Calculations on Cd3Zn3SeSTe4 (Pm, #6) (1/1 superlattice) with PET-MAD-S 1.6 (machine-learned potential) yield an elastic Debye temperature of 200.0 K.

Calculations on La$_2$Pd$_4$Sb$_2$AsP (P-4m2, No. 115) (periodic 1/1 multilayer) with PET-OMat-S (machine-learned potential) yield an elastic Debye temperature of 219.4 K.

Calculations on HfTiN (P2/m, No. 10) with SevenNet-l3i5 (machine-learned potential) yield an elastic Debye temperature of 338.0 K.

Calculations on Nb$_4$Co$_4$InGa (P4/m, No. 83) (periodic 1/1 multilayer) with MACE-MPA-0 (machine-learned potential) yield an elastic Debye temperature of 361.3 K.

With DFT-PBEsol, we obtain for Ni$_2$BC (C2/m, No. 12) (periodic 2/2 multilayer) an elastic Debye temperature of 555.3 K.

Calculations on RuBC (Pmm2, No. 25) (periodic 1/1 multilayer) with MACE-MPA-0 (machine-learned potential) yield an elastic Debye temperature of 535.0 K.

With PET-OMat-S (machine-learned potential), we obtain for Sr6SeTeS4 (C2) an elastic Debye temperature of 283.7 K.

With SevenNet-0+D3(BJ) (machine-learned potential), we obtain for Zn$_2$HfSnO$_6$ (R3, No. 146) (periodic 1/1 multilayer) an elastic Debye temperature of 449.7 K.

With PET-OMat-S (machine-learned potential), we obtain for MgZrCo2Ni2 (Imm2) (1 + 1 superlattice) an elastic Debye temperature of 435.8 K.

With SevenNet-0 (machine-learned potential), we obtain for Nb$_6$CoRh (Pm-3, No. 200) (periodic 1/1 multilayer) an elastic Debye temperature of 303.8 K.

With DFT-PBEsol, we obtain for AlGaN$_2$ (R3m, No. 160) (periodic 1/1 multilayer) an elastic Debye temperature of 724.8 K.

With PET-OMat-S (machine-learned potential), we obtain for Nb4P2BN (P-3m1) (1 + 1 superlattice) an elastic Debye temperature of 534.6 K.

Calculations on Sr2Fe2BiAsN (Cm) (1 + 1 superlattice) with PET-OMat-S (machine-learned potential) (remark: not the ground state) yield an elastic Debye temperature of 248.9 K.

Calculations on Ce$_2$Se$_2$BrCl (P-4m2, No. 115) (periodic 1/1 multilayer) with SevenNet-l3i5 (machine-learned potential) yield an elastic Debye temperature of 231.8 K.

With DFT-PBEsol, we obtain for MgIrRuCoC (Pmm2, No. 25) (periodic 2/2 multilayer) an elastic Debye temperature of 520.6 K.

With r2SCAN+D3(BJ), we obtain for PdTeSe (P3m1) (1 + 1 superlattice) an elastic Debye temperature of 191.0 K. In experiments on PdTeSe (alloy, CdI2-type 1T, Se/Te disordered, P-3m1), the Debye temperature is 213 K (calorimetric, specific heat).

Calculations on YLuBi$_2$O$_8$ (C2, No. 5) (periodic 1/1 multilayer) with SevenNet-l3i5 (machine-learned potential) yield an elastic Debye temperature of 345.5 K.

With SevenNet-0 (machine-learned potential), we obtain for TiPtGeSi (Pm, No. 6) an elastic Debye temperature of 253.2 K.

With PET-OMAD-S (machine-learned potential), we obtain for VIr$_2$ (C2/m, No. 12) an elastic Debye temperature of 385.4 K.

With Stillinger-Weber (force field), we obtain for Cd$_3$Hg$_3$S$_4$Se$_2$ (P1, No. 1) (periodic 1/1 multilayer) an elastic Debye temperature of 238.2 K.

With PET-OMAD-S (machine-learned potential), we obtain for ZnGa$_2$Se$_2$S$_2$ (Cmm2, No. 35) (periodic 1/1 multilayer) an elastic Debye temperature of 303.0 K.

With DFT-PBEsol, we obtain for Pt$_3$Rh$_3$Mg$_4$In$_2$ (Pmma, No. 51) (periodic 2/2 multilayer) an elastic Debye temperature of 320.4 K.

With PET-MAD-S 1.6 (machine-learned potential), we obtain for Ta$_2$Te$_2$Se$_3$S$_3$ (Pm, No. 6) (periodic 1/1 multilayer) an elastic Debye temperature of 220.9 K.

Calculations on CaMgPb$_2$P$_4$ (I-4, No. 82) (periodic 1/1 multilayer) with PET-OMAD-S+D3(BJ) (machine-learned potential) yield an elastic Debye temperature of 159.9 K.

With MACE-MPA-0 (machine-learned potential), we obtain for TiNbCoNiCu$_2$ (P3m1, No. 156) (periodic 1/1 multilayer) an elastic Debye temperature of 322.2 K.

With DFT (r2SCAN), we obtain for Pd$_2$B (Pnnm, No. 58) an elastic Debye temperature of 320.8 K.

Calculations on AuAlSn (P4$_2$/mmc, No. 131) (periodic 1/1 multilayer) with WC yield an elastic Debye temperature of 168.6 K.

Calculations on Ag$_2$Cd$_2$InGa (Pm, No. 6) with MACE-MPA-0 (machine-learned potential) yield an elastic Debye temperature of 111.6 K.

With DFT (r2SCAN), we obtain for CoInSn (P4/nbm, No. 125) (periodic 2/2 multilayer) an elastic Debye temperature of 309.9 K.

With MACE-MPA-0 (machine-learned potential), we obtain for Pd2Pb2SeS (Pc) (2 + 2 superlattice) (remark: doubtful: it relaxed to a cell whose proportions differ from the given one's by over 8%) an elastic Debye temperature of 154.1 K.

With PET-OMat-S+D3(BJ) (machine-learned potential), we obtain for Cs2AuCuTeSe (Cm) (1 + 1 superlattice) an elastic Debye temperature of 103.5 K.

Calculations on BaSrCa4SeTe5 (Cm) (1 + 1 superlattice) with PET-OMAD-S+D3(BJ) (machine-learned potential) yield an elastic Debye temperature of 238.1 K.